compound & space group & system & method & result & lab value \\
\hline
HfTi2C3 & P-3m1, #164 & - & BLYP & DOS within ~0.4 eV of E_F 0.159 states/eV per atom & - \\
fcc Ir & Fm-3m & - & optB88-vdW & DOS within ~0.4 eV of E_F 1.024 states/eV per atom; polycrystalline shear modulus in the Voigt-Reuss-Hill approximation 196.0 GPa; Hill-averaged Young's modulus 491.0 GPa; elastic stiffness c11 525.5 GPa; elastic stiffness c12 233.6 GPa; elastic stiffness c44 238.7 GPa & shear modulus = 209.6 GPa (polycrystal, 293 K), Young's modulus = 524 GPa (fcc), C11 = 590 GPa (fcc), C12 = 242 GPa (single crystal, 300 K), C44 = 256 GPa (fcc, 298 K) \\
YNiC2 & Amm2, #38 & Pt_Ni defect, on 1 of 8 sublattice sites & r2SCAN & DOS within ~0.4 eV of E_F 0.285 states/eV per atom & - \\
LaIrSi3 & I4mm & Pt substituting for Ir, 1 in 5 & PBEsol & DOS within ~0.4 eV of E_F 0.329 states/eV per atom & - \\